Calculated properties

SiC (space group C2/m) by PET-OMat-S (machine-learned potential) → volume 10.9 Å³/atom; vs expt.: SiC (24-layer polytype, R3m): volume 10.37 Å³/atom (diffraction)
Au2Pd2Zn (space group I4/mmm, tetragonal) by HISS (remark: without LO-TO splitting) → highest zone-center phonon frequency 214 cm-1
Ga2InN3 (space group Imm2, orthorhombic), pressurized to 5 GPa by HSE06 → calculated smallest direct gap 2.046 eV
CoLa3Sn (space group Pm-3m, cubic), biaxial ε∥ = +0.8%, (111) plane by HSE06 (remark: without LO-TO splitting) → highest zone-center phonon frequency 123 cm-1
MgS2Zn (space group I-42d, tetragonal), pressurized to 3 GPa by r2SCAN → volume 20.3 Å³/atom
CsRbMgSe2 (space group I-4m2) by HSE06 → calculated band gap 1.99 eV
Ag2BaTe2 (space group I4/mmm, tetragonal) by r2SCAN → shear modulus (Hill average) 14.91 GPa, Young's modulus (Hill average) 40.08 GPa, elastic constant C11 76.48 GPa, elastic constant C12 19.03 GPa, elastic constant C13 30.04 GPa
HgO2Zn (space group C2/c, monoclinic), -4.5% equibiaxial strain in (001), other strain components zero by HSE06 → calculated band gap 2.57 eV